With DFT (PBEsol), we obtain for the scandium gallium nitride Sc3Ga2N5 in I4/mmm, No. 139 (cell parameters taken from Sc3In2N5) a calculated smallest direct gap of 0.394 eV. With PBE0, we obtain for GeF4 in I4/mmm, No. 139 a calculated smallest direct gap of 7.222 eV. With HSE06@PBE, we obtain for Ge2BiSb3Te8 in Pm (+1.5% biaxial strain in the (001) plane) (remark: doubtful: the step to a band edge, which was taken from another method's bands, may not hold here) a calculated smallest direct gap of 0.426 eV. With PBE0@PBE, we obtain for Bi5Sb3S12 in Pm a calculated smallest direct gap of 2.626 eV. With PBE+D3(BJ), we obtain for Bi4O4Cl3Br in Amm2, No. 38 (-1.5% isotropic strain within the (001) plane) a calculated smallest direct gap of 2.633 eV. With PBE0, we obtain for the indium gallium sulfide InGaS3 in R3c, No. 161 (-3% isotropic strain within the (0001) plane) a calculated smallest direct gap of 2.204 eV. When unstrained InGaS3 (P61) is measured, the band gap is 2.73 eV (imaging spectroscopic ellipsometry). Calculations on PbHgAsBr in R3m, No. 160 with hybrid DFT (HSE06) yield a calculated smallest direct gap of 1.729 eV. Calculations on Al4Te2SeS in P3m1, No. 156 (cell parameters taken from Ga4Te2SeS) with HSE06@PBE yield a calculated smallest direct gap of 1.683 eV. Calculations on HfSiGe2O8 in P-1 with HSE06@PBE yield a calculated smallest direct gap of 3.887 eV. Calculations on a sheet of ScTeCl (-2% uniaxial strain along a shortest lattice vector) with r²SCAN+rVV10 yield a calculated smallest direct gap of 2.446 eV. Calculations on Sn3SSe5 in R3, No. 146 (+1.5% isotropic strain within the (0001) plane) with LAK yield a calculated smallest direct gap of 1.278 eV. Measurements on unstrained Sn3SSe5 (alloy, P-3m1) find an optical gap of 1.41 eV (300 K, piezoreflectance). Calculations on the magnesium lanthanum oxide MgLa2O4 in I4/mmm, No. 139 with DFT (r2SCAN) yield a calculated smallest direct gap of 3.000 eV. With GLLB-SC, we obtain for SnGe3Se4 in Pm, No. 6 (uniaxially strained by -0.75% along [010]) a calculated smallest direct gap of 1.411 eV. With HSE06@PBE, we obtain for beta-quartz-type BeF2 a calculated smallest direct gap of 10.44 eV. Calculations on SrZrO3 in Pm-3m (at 5 GPa) with GW (G0W0@PBE) yield a calculated smallest direct gap of 5.332 eV. Calculations on the indium aluminum nitride InAlN2 in R3m, No. 160 (at p = 3 GPa) with PBE0@PBE yield a calculated smallest direct gap of 2.589 eV. In the lab, Al0.5In0.5N (alloy, wurtzite, P63mc) shows an optical gap of 2.56 eV (film, sputtered on sapphire, degenerate n-type 10^20-10^21 cm-3, Burstein-Moss shifted).